Ga2MgS2Se2 (C2), +0.75% equibiaxial strain in (001)
functional: HSE06@PBE
calculated smallest direct gap: 3.224 eV

In3GaSe2S2 (P3m1)
functional: PBE+D3(BJ)
calculated smallest direct gap: 0.541 eV

PtS4Sn, atomically thin sheet
functional: HSEsol
calculated smallest direct gap: 2.659 eV

AlTaO4 (Cmmm), at 6 GPa
functional: HSE06 hybrid DFT
calculated smallest direct gap: 3.423 eV

AgNaO2 (C2/m), shear strain of +4.5% between the [010] and [100] directions
functional: HSE06@PBE
calculated smallest direct gap: 2.692 eV

In8SSe5Te2, atomically thin sheet, +3% in-plane uniaxial strain perpendicular to the shortest lattice vector, other dimensions fixed
functional: HSE06@PBE
calculated smallest direct gap: 2.034 eV

Mg2O8Sn3 (C2/m)
functional: HSE06@PBE
calculated smallest direct gap: 4.218 eV

AgLiSe (P4/nmm), +1% equibiaxial strain in (001)
functional: revTPSS
calculated smallest direct gap: 0.880 eV

Sr3O2Se (P-3m1), on the lattice of Sr3O2S
functional: HSE06@PBE
calculated smallest direct gap: 3.091 eV

ScNbO4 (Cmmm)
functional: GGA-PBE
calculated smallest direct gap: 2.279 eV
expt.: ScNbO4 (monoclinic wolframite-type, P2/c): band gap = 4.8 eV (powder, UV-vis diffuse reflectance)

CaBi2SnO6 (R-3)
functional: HSE06 hybrid DFT
calculated smallest direct gap: 3.982 eV

AsB4N3 (P-6m2)
functional: PBE+D3(BJ)
calculated smallest direct gap: 0.398 eV

cubic O3SrTi (Pm-3m)
functional: HSE06 hybrid DFT
calculated smallest direct gap: 3.554 eV
expt.: smallest direct gap = 3.75 eV (perovskite, ellipsometry)

As3Ga2In (P3m1), +0.8% equibiaxial strain in (10-10)
functional: GGA-PBEsol
remark: doubtful: the gap is so narrow that the bands may be crossed or inverted
calculated smallest direct gap: 0.068 eV

Mg2YVO6 (Cc)
functional: r2SCAN+rVV10
calculated smallest direct gap: 2.496 eV

SnGeSi2O8 (P2/m)
functional: SCAN
calculated smallest direct gap: 2.755 eV

ClFPb (F-43m)
functional: GGA-PBEsol
calculated smallest direct gap: 4.036 eV
expt.: ClFPb (P4/nmm): optical gap = 4.59 eV (single crystal, transmission edge)

Bi2ClO4Y (P4/mmm)
functional: GW (G₀W₀@PBE)
calculated smallest direct gap: 2.399 eV

2H-CSi (P63mc), initial structure: wurtzite
functional: HSEsol
calculated smallest direct gap: 4.940 eV
expt.: CSi (3C, F-43m): smallest direct gap = 6.0 eV (298 K)

ScNbS4 (I-4)
functional: r2SCAN+D3(BJ)
calculated smallest direct gap: 2.332 eV

La2O6TiZn (Fm-3m)
functional: rVV10+U
calculated smallest direct gap: 3.237 eV
expt.: La2O6TiZn (P21/c): band gap = 3.9 eV (powder, diffuse reflectance)

Ga4Br7 (R-3m)
functional: HSE06@PBE
calculated smallest direct gap: 2.913 eV

S7SeW4 (P3m1), -1% uniaxial strain parallel to [11-20]
functional: HSE06@PBE
calculated smallest direct gap: 1.905 eV

InGaAlN3 (P3m1), +1.2% uniaxial strain along [0001]
functional: WC
calculated smallest direct gap: 0.723 eV